DFT results

Calculations on Ag<sub>2</sub>PtCu<sub>2</sub>Al<sub>3</sub> [Cmm2, #35] (cell parameters taken from Ir<sub>2</sub>PtCu<sub>2</sub>Al<sub>3</sub>) with GGA-PBEsol yield a density of electronic states g(E) within roughly 0.2 eV on either side of the Fermi level of 0.274 states/eV per atom.
With DFT-LDA, we obtain for Pd<sub>5</sub>Ge [C2/m, #12] a density of electronic states g(E) within roughly 0.2 eV on either side of the Fermi level of 0.625 states/eV per atom.
In experiments on CoFe0.5Al0.5 (Pm-3m), the ordered moment is 2.68 μB (film, 10 nm, for Fe, 300 K, XMCD sum rules). With r2SCAN+rVV10, we obtain for L21 Co<sub>2</sub>FeAl (ε<sub>biax</sub> = -3% in the (001) plane) a density of electronic states g(E) within roughly 0.2 eV on either side of the Fermi level of 0.253 states/eV per atom, an avg. Fermi velocity v<sub>F</sub> of 6.359 10⁵ m/s, a spin polarisation of the electronic states near the Fermi level of 46.43 %, a largest atomic spin magnetic moment of 2.918 Bohr magnetons, a strain-induced change in total energy of 19.49 meV atom⁻¹ and a direction-averaged in-plane stress σ<sub>ip</sub> (positive for tension) of -9.404 GPa.
Calculations on ReMo<sub>2</sub>Se<sub>2</sub>Te<sub>4</sub> [P-6m2, #187] with DFT-LDA yield a density of electronic states g(E) within roughly 0.2 eV on either side of the Fermi level of 0.290 states/eV per atom.
Calculations on TiNbGaAl [Pmmm, #47] (ε<sub>biax</sub> = +1% in the (100) plane) with r2SCAN+SOC yield a density of electronic states g(E) within roughly 0.2 eV on either side of the Fermi level of 0.522 states/eV per atom, an avg. Fermi velocity v<sub>F</sub> of 5.095 10⁵ m/s, a strain-induced change in total energy of 1.251 meV atom⁻¹ and a direction-averaged in-plane stress σ<sub>ip</sub> (positive for tension) of 1.100 GPa.
With r²SCAN, we obtain for Ti<sub>2</sub>NbCN<sub>2</sub> [Imm2, #44] a density of electronic states g(E) within roughly 0.2 eV on either side of the Fermi level of 0.356 states/eV per atom, a direction-averaged Drude plasma frequency of 6.569 eV and a ρ × λ (directional average) of 8.087 10⁻¹⁶ Ω m².
Calculations on Rh2PtGa [P4/mmm] (on the lattice of Rh2PtSn) with r²SCAN yield a density of electronic states g(E) within roughly 0.2 eV on either side of the Fermi level of 0.850 states/eV per atom, an avg. Fermi velocity v<sub>F</sub> of 3.935 10⁵ m/s, a direction-averaged Drude plasma frequency of 5.321 eV, an in-plane Drude plasma frequency of 5.095 eV, a bare c-axis plasma frequency ω<sub>p</sub>,c of 5.748 eV and a ρ × λ (directional average) of 8.481 10⁻¹⁶ Ω m².
With HISS, we obtain for IrAgCu<sub>2</sub> [P4/mmm, #123] (at a pressure of 2.5 GPa) a density of electronic states g(E) within roughly 0.2 eV on either side of the Fermi level of 0.547 states/eV per atom and an avg. Fermi velocity v<sub>F</sub> of 5.475 10⁵ m/s.
With r2SCAN+D3(BJ), we obtain for ZrNbGe2Sb2 [P4mm] (-3% biaxial strain in the (001) plane, other dimensions held) a density of electronic states g(E) within roughly 0.2 eV on either side of the Fermi level of 0.249 states/eV per atom, a strain-induced change in total energy of 34.73 meV atom⁻¹ and a direction-averaged in-plane stress σ<sub>ip</sub> (positive for tension) of -10.05 GPa.
Calculations on MgScAu<sub>2</sub>Si<sub>2</sub> [P-6m2, #187] with HSE yield a density of electronic states g(E) within roughly 0.2 eV on either side of the Fermi level of 0.269 states/eV per atom.
Calculations on PdAu2Zn2 [R-3m] with r2SCAN+D3(BJ) yield a density of electronic states g(E) within roughly 0.2 eV on either side of the Fermi level of 0.207 states/eV per atom.
Calculations on SrZnInAl2 [Imm2] with HISS yield a density of electronic states g(E) within roughly 0.2 eV on either side of the Fermi level of 0.166 states/eV per atom.
With r²SCAN, we obtain for In<sub>4</sub>Sn [C2/m, #12] (ε<sub>biax</sub> = -0.75% in the (001) plane) a density of electronic states g(E) within roughly 0.2 eV on either side of the Fermi level of 0.420 states/eV per atom, a strain-induced change in total energy of 0.861 meV atom⁻¹ and a direction-averaged in-plane stress σ<sub>ip</sub> (positive for tension) of -0.693 GPa.
With HSE, we obtain for YAu<sub>2</sub>Sn [I4/mmm, #139] a density of electronic states g(E) within roughly 0.2 eV on either side of the Fermi level of 0.268 states/eV per atom and an avg. Fermi velocity v<sub>F</sub> of 11.90 10⁵ m/s.
With SCAN+rVV10, we obtain for BaSrCu2Ga2 [P-3m1] a density of electronic states g(E) within roughly 0.2 eV on either side of the Fermi level of 0.869 states/eV per atom.
With r²SCAN, we obtain for Nb<sub>4</sub>Cr [I4/m, #87] a density of electronic states g(E) within roughly 0.2 eV on either side of the Fermi level of 1.224 states/eV per atom, a G<sub>VRH</sub> of 13.65 GPa, a Hill-averaged Young's modulus of 39.97 GPa, a C11 of 217.5 GPa, a C12 of 170.7 GPa and a C13 of 155.2 GPa.
Calculations on CdPdAu<sub>6</sub> [I4/mmm, #139] (at a pressure of 6 GPa) with GGA-PBEsol yield a density of electronic states g(E) within roughly 0.2 eV on either side of the Fermi level of 0.299 states/eV per atom.
With TM, we obtain for Co<sub>2</sub>Si<sub>2</sub>Ge [P-3m1, #164] a density of electronic states g(E) within roughly 0.2 eV on either side of the Fermi level of 0.342 states/eV per atom.
Calculations on ZrTaIr<sub>2</sub> [Pm, #6] with WC yield a density of electronic states g(E) within roughly 0.2 eV on either side of the Fermi level of 0.609 states/eV per atom and an avg. Fermi velocity v<sub>F</sub> of 3.889 10⁵ m/s.
With SCAN+rVV10, we obtain for Rb<sub>2</sub>NaCaF<sub>6</sub> [Fm-3m, #225] (at a pressure of 12 GPa) (remark: doubtful: a missing or small moment may come from starting with too little spin, or none) a density of electronic states g(E) within roughly 0.2 eV on either side of the Fermi level of 1.718 states/eV per atom.
With r2SCAN+SOC, we obtain for VPd2Pt [P4/mmm] (-2.4% biaxial strain in the (100) plane) a density of electronic states g(E) within roughly 0.2 eV on either side of the Fermi level of 0.802 states/eV per atom, a largest atomic spin magnetic moment of 1.589 Bohr magnetons and a magnitude of the largest atomic orbital magnetic moment of 0.066 Bohr magnetons.
Calculations on YHf2Rh3 [P4/mmm] with DFT-LDA yield a density of electronic states g(E) within roughly 0.2 eV on either side of the Fermi level of 0.803 states/eV per atom.
Calculations on GaAlNAs [P222<sub>1</sub>, #17] (ε<sub>biax</sub> = +1% in the (010) plane) with DFT-LDA (remark: doubtful: the average over energy may be far from the value at the Fermi level itself, and can even change the other way) yield a density of electronic states g(E) within roughly 0.2 eV on either side of the Fermi level of 0.170 states/eV per atom.
Calculations on SrCa2CuN [P4/mmm] with MN12-L yield a density of electronic states g(E) within roughly 0.2 eV on either side of the Fermi level of 0.607 states/eV per atom.
Calculations on Ba<sub>2</sub>CoAgC [P4/mmm, #123] with GGA-PBEsol yield a density of electronic states g(E) within roughly 0.2 eV on either side of the Fermi level of 0.583 states/eV per atom, a G<sub>VRH</sub> of 24.15 GPa, a Hill-averaged Young's modulus of 63.34 GPa, a C11 of 98.86 GPa, a C12 of 25.80 GPa and a C13 of 13.39 GPa.
Calculations on 1T-TaS<sub>2</sub> [P-3m1, #164] with HSE06+D3(BJ) yield a density of electronic states g(E) within roughly 0.2 eV on either side of the Fermi level of 0.391 states/eV per atom and an avg. Fermi velocity v<sub>F</sub> of 6.604 10⁵ m/s.
With GGA-PBEsol, we obtain for ZrTi<sub>5</sub>O<sub>3</sub> [P31m, #157] a density of electronic states g(E) within roughly 0.2 eV on either side of the Fermi level of 0.362 states/eV per atom.
With r2SCAN+SOC, we obtain for Ti<sub>2</sub>VCu [P4<sub>2</sub>/mmc, #131] a density of electronic states g(E) within roughly 0.2 eV on either side of the Fermi level of 0.835 states/eV per atom.
Calculations on Ti<sub>2</sub>Ag<sub>2</sub>NiCuZn<sub>2</sub> [P-4m2, #115] with DFT-LDA yield a density of electronic states g(E) within roughly 0.2 eV on either side of the Fermi level of 0.688 states/eV per atom.
Calculations on Ag3Sn [I4/mmm] with optB88-vdW yield a density of electronic states g(E) within roughly 0.2 eV on either side of the Fermi level of 0.328 states/eV per atom and an avg. Fermi velocity v<sub>F</sub> of 8.609 10⁵ m/s.
With r2SCAN+rVV10, we obtain for Sb<sub>2</sub>Ga<sub>2</sub>AlN<sub>5</sub> [R3m, #160] a density of electronic states g(E) within roughly 0.2 eV on either side of the Fermi level of 0.501 states/eV per atom.
With r2SCAN+SOC, we obtain for HfZrNbTe6 [P3m1] (+1.6% biaxial strain in the (0001) plane) a density of electronic states g(E) within roughly 0.2 eV on either side of the Fermi level of 0.425 states/eV per atom.